{"compound": "BaSrCd4P4", "space_group": "P-1", "method": "HSEsol", "computed largest energy gap near the Fermi level [eV]": 1.348, "computed ε(lowest unoccupied) − ε(highest occupied) [eV]": 1.348}
{"compound": "delta-GaSe", "space_group": "P63mc, No. 186", "system": "free-standing 2D crystal, 2 layers", "method": "HSE06@PBE", "conduction band minimum below the vacuum level [eV]": 3.66, "observed": "GaSe (phase not stated): electron affinity = 3.35 eV"}
{"compound": "SnSiGe2", "space_group": "R3m, No. 160", "system": "(11-20) face, 4.1 Å film, hydrogen-capped", "method": "PBEsol", "computed band gap Eg [eV]": 1.83}
{"compound": "AlBN2", "system": "sheet", "method": "PET-OMAD-S (machine-learned potential)", "mean in-plane stiffness (2D Young's modulus) [N/m]": 143.7}
{"compound": "BiYO3", "space_group": "P3m1, No. 156", "system": "(11-20) face, 5.6 Å film", "method": "HSE06@PBE", "conduction band minimum below the vacuum level [eV]": 1.62}
{"compound": "Ni7Pt", "space_group": "Fm-3m, No. 225", "system": "Pd_Ni (next to 12 Ni), 1 in 28", "method": "PBE", "unit cell dimension a [angstrom]": 7.211, "average of the 12 shortest interatomic distances from the doping site [angstrom]": 2.599, "ΔV/V (per-atom volumes) [%]": 1.158}
{"compound": "ZrTiSi2", "space_group": "P21/m, No. 11", "system": "(1 0 0) face, 15.4 Å film", "method": "r2SCAN", "surface energy γ [J/m^2]": 1.85}
{"compound": "ZrGeO4", "space_group": "P4/nbm, No. 125", "system": "Zr_i[0], 24-atom cell", "method": "r2SCAN", "maximum host-atom displacement Δr_max [angstrom]": 2.781}
{"compound": "orthorhombic SnSe", "space_group": "Pnma, No. 62", "system": "free-standing 2D crystal, 2 layers", "method": "rev-vdW-DF2", "VBM depth below vacuum [eV]": 4.53, "observed": "SnSe (orthorhombic (GeS-type, Pnma)): ionisation energy = 4.92 eV ((100) face, XPS secondary cut-off)"}
{"compound": "LiAuAsCl", "space_group": "Pmmn, No. 59", "system": "(0 1 0) face, 11.9 Å film", "method": "PBEsol", "average nearest-neighbor distance ⟨dNN⟩ [angstrom]": 2.456, "separation of the film's two opposite outermost atomic planes [angstrom]": 10.01, "smallest interatomic separation [angstrom]": 2.396}
{"compound": "NaYbS2", "space_group": "R-3m, No. 166", "system": "(11-20) face, 3.9 Å film", "method": "SevenNet-l3i5 (machine-learned potential)", "surface energy γ [J/m^2]": 0.54}
{"compound": "NaLiGe2Si2N6", "space_group": "Cm, No. 8", "system": "C_N (next to 2 Ge), 5.56% C", "method": "HSE06@PBE", "computed ε(lowest unoccupied) − ε(highest occupied) [eV]": 2.251, "cell spin magnetic moment [μB]": 1, "max. atomic spin moment ms [μB]": 0.233}
{"compound": "Cd2SeTe", "space_group": "P3m1, No. 156", "system": "(11-20) face, 8.8 Å film", "method": "HSE06+D3(BJ)", "computed band gap Eg [eV]": 2.48}
{"compound": "Zn2SeTe", "space_group": "R3m, No. 160", "system": "In_Zn (next to 1 Se and 3 Te), 1 in 14", "method": "r2SCAN", "energy of substitution [eV]": 1.64}
{"compound": "MoFeCuMg", "space_group": "P4mm, No. 99", "system": "(1 1 0) face, 5.6 Å film", "method": "PBEsol", "WF [eV]": 4.11}
{"compound": "HgGa2Te4", "space_group": "I-42m", "method": "r2SCAN", "incompressibility [GPa]": 32}
{"compound": "PdNi", "space_group": "R-3m, No. 166", "system": "(10-10) face, 6.1 Å film", "method": "r2SCAN", "electronic density of states near the Fermi level (within about 0.2 eV) [states/eV per atom]": 0.774, "degree of spin polarisation around EF [%]": -64.42, "max. atomic spin moment ms [μB]": 1.065}
{"compound": "WMoSi4", "space_group": "C2/m", "method": "PBE", "electronic density of states near the Fermi level (within about 0.4 eV) [states/eV per atom]": 0.120}
{"compound": "TiMoAl6", "space_group": "C2/m, No. 12", "system": "Mo_Al[0] (next to 8 Al, 1 Mo and 3 Ti), 24-atom cell", "method": "LDA", "electronic density of states near the Fermi level (within about 0.4 eV) [states/eV per atom]": 0.467}
{"compound": "Sc2Te3", "space_group": "R-3m, No. 166", "system": "free-standing 2D crystal, 2 layers", "method": "LDA", "VBM depth below vacuum [eV]": 5.39}
{"compound": "GeSc2Te4", "space_group": "I-4m2", "system": "(100) surface, 8.9 Å film", "method": "LDA", "computed direct gap Eg,dir [eV]": 0.659}
{"compound": "TaNbS4", "space_group": "P63/mmc, No. 194", "system": "V_S[0] (next to 3 Nb), 36-atom cell", "method": "PBE+D3(BJ)", "avg. 1NN radial relaxation around the defect (+ outward, − inward) [angstrom]": 0.303, "maximum host-atom displacement Δr_max [angstrom]": 0.337}
{"compound": "WC-type MoP", "system": "(11-20) face, 11.2 Å film", "method": "PET-OMat-S (machine-learned potential)", "surface energy γ [J/m^2]": 2.28}
{"compound": "wurtzite CdS", "space_group": "P63mc", "system": "(11-20) surface, 10.3 Å film", "method": "LDA", "conduction band minimum below the vacuum level [eV]": 4.55, "observed": "CdS (P63mc): electron affinity = 4.5 eV"}
{"compound": "IrAl2", "space_group": "P4/mmm, No. 123", "system": "Sn_Al, 1 in 16", "method": "vdW-DF-cx", "electronic density of states near the Fermi level (within about 0.4 eV) [states/eV per atom]": 0.337}
{"compound": "Pb2SSe", "space_group": "R-3m", "system": "(11-20) surface, 6.5 Å film", "method": "PET-OMat-S (machine-learned potential)", "surface energy γ [J/m^2]": 0.52}
{"compound": "Zn5SeTe4", "space_group": "R3m, No. 160", "system": "(11-20) face, 6.4 Å film", "method": "PBEsol", "surface energy γ [J/m^2]": 0.35}
{"compound": "Y2ScIn3AlGaN8", "space_group": "Cm, No. 8", "method": "PBE", "remark": "doubtful: the cell and its end members may not have kept one structure", "ΔH_mix relative to Y3In3AlGaN8 (Cm) and Sc3In3AlGaN8 (Cm) [meV atom⁻¹]": 22.27}
{"compound": "Mg5AlZn2", "space_group": "Amm2", "method": "PBE", "density [g/cm³]": 2.973, "average nearest-neighbor distance ⟨dNN⟩ [angstrom]": 2.959, "unit cell dimension a [angstrom]": 4.821, "b [angstrom]": 6.284, "unit-cell edge length c [angstrom]": 10.30, "average distance d_avg from Al to the 12 nearest atoms [angstrom]": 3.022}
{"compound": "SnGe6Si3", "space_group": "R3m, No. 160", "system": "O_i[0], 30-atom cell", "method": "r2SCAN", "maximum host-atom displacement Δr_max [angstrom]": 0.439}
{"compound": "HfZr7C3N5", "space_group": "Cm", "method": "r2SCAN+rVV10", "remark": "doubtful: it includes the strain energy of another functional's geometry", "enthalpy of formation [eV per atom]": -1.75}
{"compound": "BiSbI6", "space_group": "R3, No. 146", "system": "free-standing 2D crystal, 1 layer", "method": "PBE+D3(BJ)", "conduction-band effective mass [m_e]": 0.37}